Nb7B4C4 (Immm): theory against experiment

Volume
- measured: 10.91 Å³/atom (diffraction)
- calculated, r²SCAN+rVV10: 10.88 Å³/atom
- calculated, DFT-r2SCAN: 10.93 Å³/atom
- calculated, DFT-PBE: 10.97 Å³/atom